Computed values

| formula | symmetry | case | lab value | method | remark | result |
|---|---|---|---|---|---|---|
| ordered Ta0.75Nb0.25Co2 | R3m | AFM, alternating (11-20) planes | - | DFT-PBEsol | doubtful | magnetic moment per atom 0.00 μ_B/atom |
| zinc-blende indium(III) phosphide | F-43m | - | volume 25.41 Å³/atom (diffraction) | DFT-PBE | - | atomic volume 26.4 Å^3/atom |
| hexagonal boron nitride | - | -2% (0001) biaxial strain | unstrained BN (P63/mmc): volume 9.04 Å³/atom (diffraction) | rev-vdW-DF2 | - | atomic volume 8.6 Å^3/atom |
| In8Te2Se3S3 | Pm | - | - | PET-MAD-S 1.6+D3(BJ) (machine-learned potential) | - | bulk modulus K 27 GPa |